| formula | space group | case | method | remark | result | measured |
|---|---|---|---|---|---|---|
| LiIO3 | P63 | at 5 GPa | LDA | - | atomic volume 11.2 A^3/atom | LiIO3 (P63) at ambient pressure: volume = 13.44 Å³/atom (diffraction) |
| A15 V3Ir | - | +1.5% uniaxial deformation along [001] | r2SCAN | - | lowest q = 0 optical phonon frequency ν_opt (minus sign if imaginary) 135.4 cm^-1 | - |
| CsSnFBr2 | P21/m | - | LDA | - | atomic volume 28.1 A^3/atom | - |
| tetragonal Cd1 Hg1 S4 Zn2 | #111 | - | SOGGA | - | calculated direct band gap 0.935 eV | - |
| zinc-blende InP | #216 | - | PBEsol | - | calculated energy band gap 0.57 eV | band gap = 1.3 eV (sphalerite) |
| delta-WN | #187 | +0.75% shear deformation between [0001] and [1-100] | PBEsol | - | lowest q = 0 optical phonon frequency ν_opt (minus sign if imaginary) 468.6 cm^-1 | - |
| cubic S2 V1 | #205 | at the lattice parameters of MnS2 | r2SCAN | without LO-TO splitting | highest optical phonon frequency at Γ 476 cm^-1 | unstrained S2 V1 (P-3m1): highest zone-centre phonon = 390 cm⁻¹ (powder, 5 K, far-infrared absorption in a CsI pellet) |
| tetragonal Au3 Ca1 Lu2 | #123 | - | HISS | - | DOS within ~0.2 eV of EF 0.465 states/eV per atom | - |
| orthorhombic Au2 Mg1 Se4 Si1 | #31 | - | PBEsol | - | atomic volume 23.8 A^3/atom | - |
| Al4P3As | R-3m | - | PBEsol | - | E_form -0.34 eV per atom | - |
| tetragonal Ba4 Ge3 Hf1 O12 | #123 | - | PBEsol | doubtful | harmonic mean of the directional hole effective masses 1.141 m_0 | - |
| Mg4ZnO5 | I4/m | - | EV93 | - | average high-frequency dielectric constant 3.383; mean long-wavelength refractive index 1.839; double refraction (ne − no) 0.018 | - |
| tetragonal Cr1 Nb2 Ti1 | #123 | at the lattice parameters of TiV2Cr | r2SCAN | - | lowest q = 0 optical phonon frequency ν_opt (minus sign if imaginary) 135.5 cm^-1 | - |
| trigonal Hf1 N3 Nb1 Zr1 | #156 | under biaxial strain of -0.75% in the (0001) plane | LDA | - | atomic volume 10.9 A^3/atom | - |
| rhombohedral Br6 Pb2 Sn1 | #166 | at 2 GPa | r2SCAN+rVV10 | - | lattice parameter along the a axis 4.276 Å; c 54.19 Å; mass density 5.879 g/cm^3; nearest-neighbor distance averaged over all atoms 2.989 Å; shortest Br nearest-neighbour distance 2.962 Å; longest Br–neighbour distance in the first coordination sphere 3.003 Å | - |
| tetragonal P4 Si1 Sn1 Zn2 | #82 | - | LDA | - | conduction-band effective mass 0.43 m_0 | - |